Simulation summary

Within r²SCAN, SrTiO2 in #160 (lattice fixed to that of SrZrO2) is found to have a mean distance to the nearest neighbour of 2.075 Å and a mean distance from the Ti site to its 4 nearest neighbours of 2.048 Å.
Within PET-OMat-S (machine-learned potential), ordered Hg0.375Zn0.625Se in #156 is found to have a shear modulus (Hill average) of 20.71 GPa, a Young's modulus (Hill average) of 54.39 GPa, an elastic constant C11 of 74.55 GPa, an elastic constant C12 of 36.49 GPa, an elastic constant C13 of 30.21 GPa and an elastic constant C33 of 94.76 GPa.
ScGa3O6 in #164 (lattice fixed to that of ScIn3O6) was studied in GGA-PBEsol, where its electron effective mass equals 0.21 m_e.
NaH in Fm-3m (-0.5% biaxial strain in the (001) plane) was studied in GGA-PBEsol, where its energy relative to the unstrained cell equals 0.144 meV/atom and its mean in-plane stress, positive in tension equals -0.286 GPa.
Within GFN1-xTB (tight binding), ordered In0.5Ga0.5P0.5As0.5 in #160 ((0001) in-plane biaxial strain of +0.5%) is found to have a lowest optical phonon at the zone centre (negative if imaginary) of 35.44 cm⁻¹.
Within r²SCAN, hexagonal BN (under 1.5 GPa) is found to have an electron effective mass of 0.49 m_e.
ordered MoSnS2.5Se1.5 in #8 was studied in PET-OMat-S (machine-learned potential) (remark: doubtful: it includes the strain energy of another functional's geometry), where its formation energy equals -0.35 eV/atom.
Within PBE+D3(BJ), ordered ZrSSe0.5Te0.5 in #156 is found to have a density of states within about 0.2 eV of the Fermi level of 0.251 states/eV per atom, a Drude plasma energy (mean over directions) of 2.213 eV, a Drude plasma energy (in the basal plane) of 2.665 eV, a Drude plasma energy (along c) of 0.702 eV, a resistivity times mean free path, ρλ (mean over directions) of 47.86 10⁻¹⁶ Ω m² and a resistivity times mean free path, ρλ (in the basal plane) of 33.58 10⁻¹⁶ Ω m².
ordered AlP0.5As0.25Sb0.25 in #25 (-1.5% [001] uniaxial strain) was studied in SevenNet-0 (machine-learned potential) (remark: without LO-TO splitting), where its highest zone-center phonon equals 383 cm-1.
Within PET-OMat-S+D3(BJ) (machine-learned potential), AlBNP in #187 ((0001) in-plane biaxial strain of +0.75%) (remark: without LO-TO splitting) is found to have a highest zone-center phonon of 1004 cm-1.
In the lab, unstrained CuF2 (P21/c) shows a volume of 11.57 Å³/atom (diffraction). monoclinic CuF2 (-1.5% [001] uniaxial strain) was studied in GGA-PBE (remark: not the ground state), where its volume equals 12.0 Å³/atom.
Hf2CAs in R-3m was studied in DFT-LDA, where its formation energy equals -1.00 eV/atom.